strontium calcium zinc silicide SrCaZn2Si2 (No. 164)
functional: optB88-vdW
DOS within ~0.2 eV of EF: 0.207 states/eV per atom

TiMo2 (Cmcm)
functional: EAM (force field)
minimum optical phonon frequency ω_min at the Γ point (imaginary modes negative): 126.0 cm^-1

NbWC (P4/nmm)
functional: mBEEF
enthalpy of formation: -0.36 eV per atom

V-Cr compound V7Cr (No. 139), +1.5% biaxial strain in the (001) plane
functional: HSE06
DOS within ~0.2 eV of EF: 1.143 states/eV per atom
strain energy: 2.467 meV per atom
mean in-plane stress (negative in compression): 1.516 GPa

RbScGeCl6 (P312), -1.5% biaxial strain in the (10-10) plane
functional: DSH
computed band-gap energy: 6.29 eV

Ti-Ir compound TiIr (No. 65), +1.5% biaxial strain in the (001) plane
functional: vdW-DF-C09
computed band-gap energy: 0.00 eV
measured: unstrained TiIr (phase not stated): band gap 0 eV (a metal, no gap)

TiRh3 (Pm-3m), -3% uniaxial strain along [001]
functional: optB88-vdW
volume: 14.1 A^3/atom
measured: unstrained TiRh3 (Pm-3m): volume 13.96 Å³/atom (diffraction)

rutile O2Ti (No. 136), +1.8% shear strain between [110] and [001]
functional: HSE06+BSE
n_BSE(589 nm): 2.725
measured: unstrained O2Ti (rutile, P42/mnm): refractive index 2.76 (powder, pigment)

AlAsO4 (No. 65)
functional: r2SCAN
hole effective mass (harmonic mean over directions): 1.269 m_0
Voigt–Reuss–Hill shear modulus: 162.4 GPa
modulus of elasticity (Hill average): 398.1 GPa
Poisson's ratio from the Hill-averaged bulk and shear moduli: 0.226
longitudinal sound speed in the polycrystalline material: 9.448 km/s
transverse acoustic velocity vT in polycrystalline form: 5.625 km/s

Sr-Pd-Cd compound SrPdCd4 (No. 187)
functional: optB86b-vdW
volume: 23.4 A^3/atom

yttrium palladium telluride YPd5Te (No. 123)
functional: r2SCAN
electron-phonon resistivity at 300 K: 35.8 μΩ·cm

Tl3ClBr2 (P-3m1)
functional: PBEsol
enthalpy of formation: -0.91 eV per atom